PBEsol predicts that InMo<sub>3</sub>Te<sub>3</sub> [P6<sub>3</sub>/m] has a cell length a of 9.320 Å, a length of lattice vector c of 4.563 Å, a crystal density of 7.600 g/cc, a mean nearest-neighbour (NN) spacing of 2.826 Å, a minimum first-shell coordination distance d<sub>min</sub> of Te of 2.800 Å and a largest Te–ligand distance in the first coordination shell of 2.855 Å. Experimentally, it has a = 9.38, c = 4.58 Å. PBEsol gives Ge<sub>2</sub>Sb<sub>2</sub>Se<sub>5</sub> [Cm] a volume of 25.1 A^3/atom. PBE0@PBE predicts that AlGa<sub>4</sub>InN<sub>6</sub> [P3m1] (-3% uniaxial strain along [0001], other dimensions held) has a calculated band gap of 3.17 eV. r²SCAN predicts that CrTi<sub>2</sub>N<sub>3</sub> [P-3m1] has a DOS within ~0.2 eV of E<sub>F</sub> of 0.405 states/eV per atom, a spin polarization around the Fermi energy of 4.58 % and a largest atomic spin magnetic moment of 2.487 μB. PBE+D3(BJ) gives VW2NbS8 [P3m1] (+2.25% biaxial strain in the (0001) plane) a magnetization M of 0.08 Bohr magnetons per atom. WC gives CaC2-type barium peroxide (-1% uniaxial strain along [100]) a volume of 16.2 A^3/atom. In experiments on unstrained BaO2 (I4/mmm), the volume is 16.33 Å³/atom (diffraction). PBEsol gives Ga<sub>3</sub>AlN<sub>4</sub> [P3m1] a lowest Γ-point phonon frequency excluding acoustic modes (imaginary reported as negative) of 107.2 cm⁻¹. PBEsol gives ZrHfSrBaO<sub>6</sub> [F-43m] a formation energy from the elements of -3.41 eV atom⁻¹. r²SCAN predicts that TiZr<sub>2</sub>HfO<sub>8</sub> [C222] (-1.6% uniaxial strain along [001]) has a lowest Γ-point phonon frequency excluding acoustic modes (imaginary reported as negative) of 90.91 cm⁻¹. r²SCAN gives ZrHf2C2Si [P3m1] a calculated band gap of 0.00 eV. SCAN gives LiF [Fm-3m] a Hill-averaged shear modulus G<sub>H</sub> of 58.61 GPa, a Hill Young's modulus E<sub>H</sub> of 141.4 GPa, a C11 of 147.4 GPa, a C12 of 46.76 GPa and a C44 of 64.87 GPa. Measurements on it find a shear modulus of 48.5 GPa, a Young's modulus of 91 GPa, a C11 of 114 GPa (single crystal, 298 K, adiabatic), a C12 of 42.4 GPa (NaCl structure, single crystal, adiabatic, extrapolated to 0 K) and a C44 of 62.8 GPa (single crystal, 300 K, adiabatic). HSE06@PBE gives MgCs<sub>4</sub>As<sub>2</sub>Cl<sub>12</sub> [R-3m] (-0.5% biaxial strain in the (10-10) plane) a calculated band gap of 4.13 eV. EAM (force field) predicts that bcc tungsten has an energy relative to the face-centred cubic (fcc) structure of -163.1 meV/atom. PBEsol predicts that wurtzite cadmium sulfide has a C33 of 95.47 GPa and a C44 of 15.03 GPa. In experiments on it, the C33 is 94.1 GPa (hexagonal, single crystal, 298 K) and the C44 is 15.04 GPa (wurtzite). PBEsol predicts that YCeNa<sub>2</sub>Se<sub>4</sub> [C2/m] has a cell length a of 13.96 Å, a lattice parameter b of 4.164 Å, a length of lattice vector c of 7.216 Å, a crystal density of 4.751 g/cc, a mean nearest-neighbour (NN) spacing of 2.899 Å and a conventional unit cell angle β of 99.93 °. PBEsol gives ZrHfBa<sub>2</sub>O<sub>6</sub> [P4/mmm] (-1% uniaxial strain along [110]) a mean transverse strain ε<sub>trans</sub> of 0.263 %.